First-principles data

[MACE-MPA-0 (machine-learned potential)] cubic cesium germanium bromide: average volume per atom = 35.7 Å³/atom
[r²SCAN+rVV10] hexagonal Cr₃Ir₂Mn₃ (P-6m2, hexagonal): average volume per atom = 11.7 Å³/atom
[PBE] zincblende gallium nitride (F-43m, cubic), (001)-plane biaxial strain: +0.8%: average volume per atom = 12.0 Å³/atom [measured: unstrained GaN (P63mc): volume 11.52 Å³/atom (diffraction)]
[MACE-MPA-0 (machine-learned potential)] Sc2GeSiO7 (Cm): average volume per atom = 12.3 Å³/atom
[PBEsol] trigonal Al₂As₃Ga (P3m1, trigonal): average volume per atom = 22.8 Å³/atom
[PBE+D4] cinnabar-type mercury selenide: average volume per atom = 25.9 Å³/atom [measured: HgSe (F-43m): volume 28.07 Å³/atom (diffraction)]
[PET-OMat-S (machine-learned potential)] rhombohedral Al₁₀MoNb (R-3, rhombohedral), ε_[0001] = -2%, uniaxial: average volume per atom = 15.8 Å³/atom
[PBEsol] CsSbP2 (Fd-3m): average volume per atom = 48.0 Å³/atom
[PBE] orthorhombic Cs₂S₂Zn (Ibam, orthorhombic): average volume per atom = 33.1 Å³/atom
[r²SCAN+D3(BJ)] antifluorite lithium telluride: average volume per atom = 22.5 Å³/atom [measured: volume 22.93 Å³/atom (diffraction)]
[PBE] MgCuNF (P3m1): average volume per atom = 14.1 Å³/atom
[GFN1-xTB (tight binding)] rutile ruthenium dioxide, (001)-plane biaxial strain: +2.4%: average volume per atom = 10.9 Å³/atom [measured: unstrained RuO2 (P42/mnm): volume 10.46 Å³/atom (diffraction)]
[MACE-MPA-0 (machine-learned potential)] Ca4PSbO (I4mm): average volume per atom = 24.5 Å³/atom
[PBEsol] cubic ErPt₄Re (F-43m, cubic): average volume per atom = 16.8 Å³/atom
[PET-OMat-S (machine-learned potential)] tetragonal AlMn₂Zn (P4/mmm, tetragonal), ε_[001] = -0.8%, uniaxial: average volume per atom = 13.3 Å³/atom
[revPBE] cubic AlCs₂H₆Na (Fm-3m, cubic): average volume per atom = 17.1 Å³/atom
[rev-vdW-DF2] hexagonal boron phosphide (BP) (P-6m2, hexagonal), (0001)-plane biaxial strain: +2%: average volume per atom = 16.6 Å³/atom [measured: unstrained BP (F-43m): volume 11.77 Å³/atom (diffraction)]
[PBE] tetragonal MoO₆W (P4mm, tetragonal), (001)-plane biaxial strain: +2%: average volume per atom = 14.7 Å³/atom
[r2SCAN] rock-salt TiN (Fm-3m): average volume per atom = 9.5 Å³/atom [measured: volume 9.51 Å³/atom (diffraction)]
[PBEsol] CuAu-type GaInP₂: average volume per atom = 22.9 Å³/atom
[PBE] orthorhombic Co₃Ir (Pmm2, orthorhombic), (001)-plane biaxial strain: +2%: average volume per atom = 12.2 Å³/atom
[MACE-MPA-0 (machine-learned potential)] rhombohedral Al₂PSb (R-3m, rhombohedral): average volume per atom = 19.5 Å³/atom
[rev-vdW-DF2] orthorhombic AlBiGaSb (Pmm2, orthorhombic): average volume per atom = 31.7 Å³/atom
[r2SCAN] cubic MnZn (Pm-3m, cubic), (110)-plane biaxial strain: -1% (remark: doubtful): average volume per atom = 14.2 Å³/atom [measured: unstrained MnZn (Pm-3m): volume 14.47 Å³/atom (diffraction)]
[SevenNet-l3i5 (machine-learned potential)] Ag2TaNbO6 (Fm-3m): average volume per atom = 12.9 Å³/atom
[PBE] W3Mo4 (Fmmm), -1.6% biaxial strain in the (001) plane: average volume per atom = 15.7 Å³/atom
[PBE] HfZr2GeO8 (Pmm2): average volume per atom = 11.3 Å³/atom
[PBE] YPdInO4 (I4mm): average volume per atom = 12.9 Å³/atom
[r²SCAN+rVV10] trigonal GePt₆Si₂ (P31m, trigonal), (0001)-plane biaxial strain: +1.5%: average volume per atom = 15.1 Å³/atom
[CHGNet 0.3.0 (machine-learned potential)] monoclinic GeO₈Si₃ (P2/m, monoclinic), (010)-plane biaxial strain: -1%: average volume per atom = 8.3 Å³/atom
[r2SCAN] w-boron arsenide, (0001)-plane biaxial strain: -1.2%: average volume per atom = 13.4 Å³/atom [measured: unstrained BAs (F-43m): volume 13.63 Å³/atom (diffraction)]
[vdW-DF-cx] tetragonal zirconia, (001)-plane biaxial strain: +1%: average volume per atom = 11.4 Å³/atom [measured: unstrained ZrO2 (P42/nmc): volume 11.13 Å³/atom (diffraction)]